{"compound": "palladium", "method": "EAM (force field)", "volume [A^3/atom]": 14.7, "expt.": "volume 14.71 Å³/atom (diffraction)"}
{"compound": "TiRuNiAl", "space_group": "P4mm", "method": "DFT (PBEsol)", "elastic stiffness constant C13 [GPa]": 124.5, "elastic stiffness constant C33 [GPa]": 348.0, "elastic stiffness constant C44 [GPa]": 90.02, "direction-averaged Drude plasma frequency [eV]": 3.635, "ħω_p,ab [eV]": 4.290, "c-axis Drude plasma frequency [eV]": 1.683}